Simulation summary

## alpha-BeI2, uniaxial strain ∥ [001]: +1.6%
PBE+D3(BJ) results
volume: 33.7 A^3/atom
lab value: unstrained BeI2 (Ibam): volume = 34.29 Å³/atom (diffraction)

## Hf2ZrS2Se4, 2D sheet, biaxially strained in plane by +2%
GGA-PBE results
E_vac − E_VBM: 5.89 eV